When alpha-Mg2C3 (-3.6% biaxial strain parallel to (001)) is calculated with r2SCAN+rVV10, the cell volume per atom is 11.9 Å³/atom.

We ran LDA on Y4MoAl3 [I4/mmm] (on the lattice of Sc4MoAl3) and found that its mean density of states in a window of roughly ±0.2 eV centred on EF is 0.690 states/eV per atom.

We ran PET-OMat-S (machine-learned potential) on ZrPtPdZn [I-4m2] and found that its bulk modulus B0 is 152 GPa.

When In3Ga2P4As [Imm2] (-1.5% biaxial strain parallel to (001)) is calculated with r²SCAN, the lowest zone-center optical phonon frequency (negative if imaginary) is 51.37 cm-1.

We ran r²SCAN on Ba3Hf2SnO9 [P-3m1] and found that its density is 7.930 g/cm^3, its avg. NN distance rNN is 2.249 Å, its unit-cell parameter a is 5.884 Å, its lattice parameter c is 7.206 Å and its average distance from the Hf site to its 6 nearest neighbors is 2.084 Å.

We ran evGW0@r2SCAN on Sr2InTaO6 [Fm-3m] (on the lattice of Sr2FeTaO6) and found that its computed Eg^dir is 6.969 eV. As measured, unstrained Sr2InTaO6 (P21/c) has a band gap of 3.84 eV (powder, diffuse reflectance).

When CsGaAsH [P3m1] is calculated with HSE, the computed band gap is 1.68 eV.

We ran HSE on Cs5AgCl4 [I4/mmm] and found that its computed Eg^dir is 1.892 eV.

When InAl2GaAs2Sb2 [Pm] is calculated with r²SCAN, the cell volume per atom is 27.3 Å³/atom.

We ran MACE-MPA-0 (machine-learned potential) on K3Ag3P2 [R-3m] and found that its lowest zone-center optical phonon frequency (negative if imaginary) is 49.56 cm-1.

We ran PBEsol+DMFT on TiTaO4 [I41md] and found that its maximum PM-phase persistent d-shell moment is 0.906 μB and its maximum instantaneous local moment of a d shell is 1.339 μB.

We ran MACE-MPA-0 (machine-learned potential) on Al4P3As [P-4m2] (+1% biaxial strain parallel to (001)) and found that its cell volume per atom is 21.5 Å³/atom.

We ran HSE06+BSE on Mg3Zn2O5 [C2/m] and found that its Eb (lowest direct exciton) is 0.476 eV and its index of refraction at 589 nm (excitons included) is 1.896.

When V2S3Se [Pm] is calculated with rVV10, the lowest zone-center optical phonon frequency (negative if imaginary) is 103.2 cm-1.

We ran rev-vdW-DF2 on SbNO [Cc] (remark: doubtful: it relaxed to a cell whose proportions differ from the given one's by over 8%) and found that its lowest zone-center optical phonon frequency (negative if imaginary) is 163.7 cm-1.

When In5Al3P8 [Cm] is calculated with GGA-PBEsol, the enthalpy of formation is -0.34 eV per atom.

When Cu2AuZn3 [P4/mmm] is calculated with PET-OMAD-S (machine-learned potential) (remark: doubtful: it relaxed to a cell whose proportions differ from the given one's by over 8%), the cell volume per atom is 13.3 Å³/atom.

We ran r²SCAN on WRuCoPd [Pmmm] and found that its net magnetization is 0.33 Bohr magnetons per atom.

We ran r2SCAN+D3(BJ) on ZrO2 [R-3m] and found that its density is 5.425 g/cm^3, its avg. NN distance rNN is 2.141 Å, its unit-cell parameter a is 3.412 Å, its lattice parameter c is 22.44 Å and its average distance from the O site to its 3 nearest neighbors is 2.146 Å. In the lab, ZrO2 (monoclinic, P21/c) shows a density of 5.83 g/cm³ (theoretical density).

When Sr3Ti2ZrO9 [P-3m1] is calculated with r²SCAN (remark: without LO-TO splitting), the highest optical phonon frequency at Γ is 853 cm-1.

We ran r2SCAN+D3(BJ) on scheelite CaWO4 (+2% axial strain in the [001] direction) and found that its average high-frequency dielectric constant is 3.570, its mean long-wavelength refractive index is 1.889 and its signed birefringence (nε − nω) is 0.013. Experiment gives unstrained CaWO4 (scheelite, I41/a) an electronic permittivity of 3.75 (along c), a refractive index of 1.92 (at 589 nm, mean index) and a size of the birefringence of 0.016 (single crystal, at 589 nm).

We ran HSE on CsLiSnBr4Cl2 [C2] (-2% biaxial strain parallel to (001)) and found that its cell volume per atom is 35.7 Å³/atom.

When BiPO4 [Cmcm] (under 4 GPa pressure) is calculated with r²SCAN, the cell volume per atom is 12.9 Å³/atom. Experimentally, BiPO4 (P21/m) at ambient pressure has a volume of 13.44 Å³/atom (diffraction).

When Ga4NP2As [Cm] (+2.4% biaxial strain parallel to (001)) is calculated with SevenNet-0 (machine-learned potential), the cell volume per atom is 19.8 Å³/atom.